DFT results

GeSiO4 (#82) was studied in G0W0@r2SCAN (with r2SCAN's spin-orbit coupling added), where its calculated least direct gap by G0W0 with spin-orbit coupling equals 8.69 eV and its calculated excess of the least direct gap over the band gap by G0W0 with spin-orbit coupling equals 0.07 eV.

Th3YAs4 (#221) was studied in DFT (r2SCAN), where its volume equals 26.7 Å³/atom.

Zr2Y3N4 (#164) was studied in DFT (r2SCAN), where its net magnetic moment equals 0.00 μB/atom.

Within r2SCAN+rVV10, CuBS2 (#122) is found to have a volume of 13.9 Å³/atom.

MnFe2Sn3 (Cmmm) was studied in DFT (r2SCAN), where its volume equals 18.7 Å³/atom.

In experiments on InPS4 (I-4), the band gap is 3.44 eV. Within hybrid DFT (HSE06), InPS4 (I-4) is found to have a calculated band gap of 3.50 eV.

Within DFT (r2SCAN), the (110) surface plane of zincblende MgTe is found to have a surface energy of 0.38 J/m2.

Within DFT (r2SCAN), Zr2S3 (#11) (no spin) is found to have a bulk modulus of 80 GPa.

NaB3S5 (P1) was studied in r2SCAN+rVV10, where its formation energy equals -0.67 eV/atom.

Within DFT (r2SCAN), YSb3S6 (P21/m) is found to have a density of 4.33 g/cm³, an energy above competing phases of 52 meV/atom and a cohesive energy of 3.73 eV/atom.

Within r2SCAN+rVV10, the (041) surface plane of Sn6NiTm2 (#65) (no spin) is found to have a work function of 4.08 eV.

Al2Si2O7 (#15) was studied in DFT (r2SCAN), where its volume equals 10.5 Å³/atom.

GaInAsP (#160) was studied in r2SCAN+rVV10, where its net magnetic moment equals 0.00 μB/atom.

Within AFQMC on the volume (against r2SCAN+rVV10), Al2Te2Se (Imm2) is found to have a correction by AFQMC to the volume of -0.6 %.

Measurements on Cr2CuS4 (Fd-3m) find a volume of 16.86 Å³/atom (diffraction). spinel Cr2CuS4 was studied in DFT (r2SCAN), where its volume equals 17.0 Å³/atom.

Mn13Cu11O32 (#12) was studied in r2SCAN+U, where its largest atomic moment equals 3.42 μB, its magnetisation equals 0.77 T, its size of the spin polarisation at Fermi level equals 100 % and its lead of parallel spins over the best other order equals -20 meV per magnetic atom.

BeAl2SiN4 (Pmn21) was studied in hybrid DFT (HSE06), where its net magnetic moment equals 0.00 μB/atom.

The (121) surface plane of Ir3Sm2Ge5 (#72) was studied in DFT (r2SCAN), where its surface energy equals 1.37 J/m2.

Within DFT (r2SCAN), SnCa2O4 (#55) is found to have a formation energy of -2.73 eV/atom.

Within DFT (r2SCAN), the (114) surface plane of Mo7Ta (#71) is found to have a work function of 4.54 eV.

Al4FeNd (#51) was studied in DFT (r2SCAN), where its bulk modulus equals 88 GPa.

When Pt2Si (I4/mmm) is measured, the formation enthalpy is -213.4 kJ/mol. Pt2Si (I4/mmm) was studied in DFT (r2SCAN), where its formation energy equals -0.77 eV/atom.

In the lab, Mg2Si (Fm-3m) shows a formation enthalpy of -67 kJ/mol. Within LAK, Mg2Si (#225) is found to have a formation energy of -0.15 eV/atom.

Within DFT (r2SCAN), the (21-2) surface of Sr3Al3N5 (P-1) is found to have a surface energy of 1.19 J/m2.

Sr2CoO4 (I4/mmm) was studied in r2SCAN+DMFT at 600 K, paramagnetic, where its instantaneous local moment by DMFT equals 1.52 μB.

Experiment gives MnB4 (monoclinic) a density of 4.45 g/cm³ (theoretical density). MnB4 (#58) was studied in DFT (r2SCAN), where its density equals 4.53 g/cm³, its energy above competing phases equals -34 meV/atom, its cohesive energy equals 5.83 eV/atom and its states at Fermi level equals 0.05 per eV per atom.

Within G0W0 with spin-orbit coupling, InRbTe2 (#140) is found to have a calculated band gap of 2.10 eV.

Lu2BaS4 (#62) was studied in DFT (r2SCAN), where its bulk modulus equals 68 GPa.

Within DFT (r2SCAN), AgCo2Tm5 (#140) is found to have a bulk modulus of 63 GPa.

itsiite (CaBa2Si4B2O14) was studied in DFT (r2SCAN), where its net magnetic moment equals 0.00 μB/atom.

Within PBEsol+DMFT at 600 K with a fixed double counting, NiMn2NbAs2 (#26) is found to have a magnetic ions' share of the states at the poorer edge of the gap by DMFT, taken as 0 if there is no gap or a wide band sets it of 0.00 %.

Within DFT (r2SCAN), Ir2Zr2Ca (#139) is found to have a formation energy of -0.78 eV/atom.